According to GGA-PBEsol, a neutral gallium interstitial (Ga_i) in ordered GaP0.25As0.75 (Pmm2, No. 25) (32-atom supercell, referenced to the pure elements) (remark: doubtful) has an E_f of 2.82 eV.
According to GGA-PBEsol, neutral iridium on the lithium site (IrLi) (site 1 of 2) in lithium iridium rhenium oxide Li2IrReO6 (R3, No. 146) (40-atom supercell, referenced to the pure elements) (remark: doubtful) has an E_f of 5.14 eV.
At the HSE06+D3(BJ) level, Ge substituting for Al in AlSb (P3m1) (1 in 18) (remark: doubtful: the step to a band edge, which was taken from another method's bands, may not hold here) shows a calculated maximum bandgap in the neighbourhood of the Fermi energy of 0.323 eV and a calculated gap between the highest occupied and lowest unoccupied levels of 0.000 eV. Measurements on undoped AlSb (zincblende, F-43m) find a band gap of 1.58 eV (300 K).
At the r²SCAN level, a neutral vacancy on the carbon sublattice (VC) in B1 HfC (32-site supercell) shows a density of states within about 0.4 eV of the Fermi energy of 0.163 states/eV per atom.
According to GGA-PBEsol, the (11-20) facet of cesium indium oxide CsInO2 (P63/mmc, No. 194) (3.4-Å-thick slab) has a VBM depth below vacuum of 4.39 eV.
At the GGA-PBEsol level, the (010) facet of FeCoNi intermetallic (Imm2, No. 44) (3.5-Å-thick slab) shows a surface energy per unit area of 2.81 J m-2.
According to PBEsol+D3(BJ), a two-dimensional (2D) nanosheet of SrSbSe2F (P4/nmm, No. 129) (1L) has a VBM depth below vacuum of 4.99 eV.
According to PET-OMAD-S (machine-learned potential), Mg2Zn intermetallic (I4/mmm, No. 139) has an average volume per atom of 19.0 A^3/atom.
According to HSE, Ruddlesden–Popper Ti2Sr3O7 (I4/mmm, No. 139) has a calculated maximum bandgap in the neighbourhood of the Fermi energy of 3.427 eV and a calculated gap between the highest occupied and lowest unoccupied levels of 3.427 eV. Experiment gives Ti2Sr3O7 (I4/mmm) a band gap of 3.44 eV (powder, 295 K, diffuse reflectance).
At the GGA-PBE level, rock-salt ZnO(001) surface (Fm-3m, No. 225) (4.3-Å-thick slab) shows a surface energy per unit area of 0.59 J m-2.
According to GGA-PBEsol, the (010) surface of orthorhombic CsPbBr3 (Pnma) (6.8 Å film) has a VBM depth below vacuum of 5.87 eV. Measurements on CsPbBr3 (Pnma) find an ionisation energy of 5.91 eV (film, UPS).
At the GGA-PBE level, ordered Hf0.5Zr0.5Si(100) surface (Pmn21, No. 31) (7.5-Å-thick slab) (remark: doubtful: it includes the strain energy of another functional's geometry) shows a surface energy per unit area of 1.82 J m-2.